Crystal	Symmetry	Case	Theory	Remark	Result	experiment
NbW3S8	P-6m2	-	LDA	doubtful	density of states N(E) averaged over approximately E$_F$ ± 0.4 eV 0.187 states/eV per atom	-
C49-TiSi$_2$	-	(110)-oriented surface, film thickness 10.3 Å	rev-vdW-DF2	doubtful: it includes the strain energy of another functional's geometry	γ$_{surf}$ 2.11 J/m²	-
TaWMo$_{10}$ intermetallic	I4/mmm	-	PBEsol	-	formation enthalpy -0.05 eV per atom	-
ordered In$_{0.5}$Al$_{0.5}$P$_{0.75}$As$_{0.25}$	Cm	-	PBE	-	average volume per atom 24.2 Å³ per atom	-
W2Se3Te	P21/m	sheet, 1 layer	PBE+D3(BJ)	-	mean nearest-neighbour distance 2.566 angstrom; thickness t measured between outermost atomic centres 3.579 angstrom; a-axis lattice constant 3.337 angstrom; unit cell dimension b 5.767 angstrom	-
InGaZnO$_4$ (indium gallium zinc oxide)	R3m	at a (0001) biaxial strain of +0.8%, indices referred to the ordered structure's axes	PBE0@PBE	-	computed largest spacing between adjacent energy levels near the Fermi level 3.623 eV; computed HOMO-LUMO energy gap ΔE$_{HL}$ 3.623 eV	unstrained InGaZnO4 (R-3m): band gap 3.27 eV (powder, optical gap)
GaBP2	P3m1	(11-20) surface, 5.3 Å film	PBE	-	valence band maximum below the vacuum level 5.32 eV	-
zinc-blende CdTe	F-43m	(110) surface, 4.5 Å film	LDA	-	mean nearest-neighbour distance 2.714 angstrom; film thickness measured between the outermost atomic centers 2.798 angstrom; shortest nearest-neighbor distance 2.714 angstrom	-
CrPAs	C2/m	(100)-oriented surface, film thickness 14.6 Å	PBEsol	doubtful	mean nearest-neighbour distance 2.345 angstrom; film thickness measured between the outermost atomic centers 13.32 angstrom; shortest nearest-neighbor distance 2.273 angstrom	-
B20 MnSi	-	(001)-oriented surface, film thickness 4.5 Å	BLYP	-	E$_{vac}$ − E$_F$ 3.83 eV	-
Pb2HfSnO6	Pmm2	-	PBEsol	-	average volume per atom 13.9 Å³ per atom	-
MgZnO2	R-3m	N substituting for O, 1 in 14	optB86b-vdW	-	total spin magnetic moment of the cell 0.998 μB; maximum local spin moment 0.335 μB	-
Ga5Sb4As	I-4	-	PET-OMat-S+D3(BJ) (machine-learned potential)	-	elastic stiffness constant C$_{44}$ 40.83 GPa; maximum phonon frequency at Γ (simulation cell) 244.9 1/cm; Poisson's ratio (Voigt–Reuss–Hill average) 0.256; empirically estimated Vickers hardness 4.686 GPa; polycrystalline longitudinal sound velocity 4.150 km/s; v$_t$ (polycrystal) 2.377 km/s	-
Mg$_3$Al$_2$O$_6$ (magnesium aluminum oxide)	R3m	neutral missing aluminum atom (v$_\text{Al}$) (6-fold site), 44-atom supercell, referenced to the pure elements	RPBE	doubtful: it includes the strain energy of another functional's geometry	formation energy E$_f$ 10.29 eV	-
cubic SrF2	Fm-3m	(111) surface, 6.8 Å film	PBEsol+D3(BJ)	-	computed energy band gap 6.26 eV	-
ordered Ga$_{0.5}$Al$_{0.5}$N	P3m1	(11-20)-oriented surface, film thickness 4.8 Å	PBE	-	γ$_{surf}$ 1.99 J/m²	-